* Cd3SSeTe (P3m1): PET-MAD-S 1.6 (machine-learned potential) elastic constant C44 13.38 GPa, Poisson's ratio (Hill average) 0.349, longitudinal speed of sound in a polycrystal 3.523 km/s, transverse speed of sound in a polycrystal 1.697 km/s, elastic Debye temperature 183.6 K
* Ni3SeO6 (R3): PET-OMat-S (machine-learned potential) elastic constant C44 74.03 GPa, Poisson's ratio (Hill average) 0.282, longitudinal speed of sound in a polycrystal 6.813 km/s, transverse speed of sound in a polycrystal 3.757 km/s, elastic Debye temperature 577.5 K
* hexagonal tungsten ruthenium nitride (WRuN$_{2}$) (P6$_{3}$/mmc, #194): PET-OMat-S (machine-learned potential) elastic constant C44 27.26 GPa
* trigonal Al$_{2}$AsP (P3m1, #156): PET-MAD-S 1.6 (machine-learned potential) elastic constant C44 35.85 GPa, Poisson's ratio (Hill average) 0.253, Vickers hardness (empirical estimate) 6.636 GPa, longitudinal speed of sound in a polycrystal 6.600 km/s, transverse speed of sound in a polycrystal 3.794 km/s, elastic Debye temperature 449.5 K
* Mn2NCl (P-4m2): MACE-MPA-0 (machine-learned potential) elastic constant C44 8.56 GPa, Poisson's ratio (Hill average) 0.364, longitudinal speed of sound in a polycrystal 4.697 km/s, transverse speed of sound in a polycrystal 2.173 km/s, elastic Debye temperature 295.4 K
* NbTaCSi (R3m): MACE-MPA-0 (machine-learned potential) elastic constant C44 40.53 GPa, Poisson's ratio (Hill average) 0.365, longitudinal speed of sound in a polycrystal 5.194 km/s, transverse speed of sound in a polycrystal 2.397 km/s, elastic Debye temperature 331.5 K
* tetragonal yttrium aluminum nitride (Y$_{2}$AlN$_{3}$) (I4/mmm, #139): PET-OMat-S (machine-learned potential) elastic constant C44 121.1 GPa
* tetragonal sodium hafnium vanadium oxide (Na$_{2}$HfVO$_{4}$) (P4/mmm, #123): PET-OMat-S (machine-learned potential) elastic constant C44 82.83 GPa, Poisson's ratio (Hill average) 0.247, longitudinal speed of sound in a polycrystal 6.510 km/s, transverse speed of sound in a polycrystal 3.772 km/s, elastic Debye temperature 562.0 K
* rhombohedral Cd$_{2}$GeSiO$_{6}$ (R3, #146): MACE-MPA-0 (machine-learned potential) elastic constant C44 28.56 GPa, Poisson's ratio (Hill average) 0.340, longitudinal speed of sound in a polycrystal 6.016 km/s, transverse speed of sound in a polycrystal 2.964 km/s, elastic Debye temperature 442.0 K
* rhombohedral MgZnGe$_{2}$O$_{6}$ (R3, #146): SevenNet-0 (machine-learned potential) elastic constant C44 43.15 GPa
* rock-salt ZrN (Fm-3m): LAK elastic constant C44 123.6 GPa, Poisson's ratio (Hill average) 0.247, longitudinal speed of sound in a polycrystal 8.016 km/s, transverse speed of sound in a polycrystal 4.643 km/s, elastic Debye temperature 663.5 K [observed: C44 138 GPa (295 K, neutron scattering), Poisson's ratio 0.26, Debye temperature 515 K (calorimetric, heat capacity)]
* rhombohedral calcium hafnium arsenide (CaHfAs$_{2}$) (R$\bar{3}$m, #166): MACE-MPA-0 (machine-learned potential) elastic constant C44 60.81 GPa, Poisson's ratio (Hill average) 0.221, longitudinal speed of sound in a polycrystal 4.556 km/s, transverse speed of sound in a polycrystal 2.725 km/s, elastic Debye temperature 316.2 K
* rhombohedral TaSi$_{4}$C$_{5}$ (R3m, #160): PET-OMAD-S (machine-learned potential) elastic constant C44 57.38 GPa
* tetragonal Ni-Cu compound Ni$_{3}$Cu$_{4}$ (I4/mmm, #139): EAM (force field) elastic constant C44 94.66 GPa, Poisson's ratio (Hill average) 0.325, longitudinal speed of sound in a polycrystal 5.182 km/s, transverse speed of sound in a polycrystal 2.638 km/s, elastic Debye temperature 389.4 K
* In2AlP2As (I-4m2), on the lattice of In2GaP2As: MACE-MPA-0 (machine-learned potential) elastic constant C44 41.07 GPa, Poisson's ratio (Hill average) 0.306, longitudinal speed of sound in a polycrystal 5.062 km/s, transverse speed of sound in a polycrystal 2.674 km/s, elastic Debye temperature 302.1 K
* tetragonal Pd-Co-Pt-Ni compound PdCo$_{2}$Pt$_{3}$Ni$_{2}$ (P4mm, #99): MACE-MPA-0 (machine-learned potential) elastic constant C44 119.8 GPa
* hexagonal titanium niobium aluminum carbide (TiNbAlC) (P$\bar{6}$m2, #187): PET-MAD-S 1.6 (machine-learned potential) elastic constant C44 138.7 GPa, Poisson's ratio (Hill average) 0.193, longitudinal speed of sound in a polycrystal 7.732 km/s, transverse speed of sound in a polycrystal 4.768 km/s, elastic Debye temperature 648.0 K
* CsRbPb2Cl6 (P4/mmm): MACE-MPA-0+D3(BJ) (machine-learned potential) elastic constant C44 5.19 GPa
* AgTlSe2 (P3m1): MACE-MPA-0 (machine-learned potential) elastic constant C44 6.44 GPa, Poisson's ratio (Hill average) 0.400, longitudinal speed of sound in a polycrystal 2.738 km/s, transverse speed of sound in a polycrystal 1.117 km/s, elastic Debye temperature 120.8 K
* rhombohedral MnGeSeTe (R3m, #160): MACE-MPA-0 (machine-learned potential) (remark: not the ground state) elastic constant C44 13.11 GPa, Poisson's ratio (Hill average) 0.324, longitudinal speed of sound in a polycrystal 3.386 km/s, transverse speed of sound in a polycrystal 1.729 km/s, elastic Debye temperature 200.1 K
* tetragonal Ni-Ag compound Ni$_{3}$Ag$_{4}$ (I4/mmm, #139): MACE-MPA-0 (machine-learned potential) elastic constant C44 57.40 GPa, Poisson's ratio (Hill average) 0.334, longitudinal speed of sound in a polycrystal 4.106 km/s, transverse speed of sound in a polycrystal 2.049 km/s, elastic Debye temperature 277.6 K
* rhombohedral lanthanum selenide (La$_{4}$Se$_{3}$) (R$\bar{3}$m, #166): PET-OMat-S (machine-learned potential) elastic constant C44 26.46 GPa, Poisson's ratio (Hill average) 0.313, longitudinal speed of sound in a polycrystal 3.553 km/s, transverse speed of sound in a polycrystal 1.854 km/s, elastic Debye temperature 196.2 K
* gold: DFT-PBE elastic constant C44 29.33 GPa [observed: C44 42 GPa (fcc)]
* hexagonal Si$_{3}$P$_{4}$ (P6$_{3}$/m, #176): PET-OMat-S (machine-learned potential) elastic constant C44 33.90 GPa, Poisson's ratio (Hill average) 0.321, longitudinal speed of sound in a polycrystal 7.184 km/s, transverse speed of sound in a polycrystal 3.686 km/s, elastic Debye temperature 440.1 K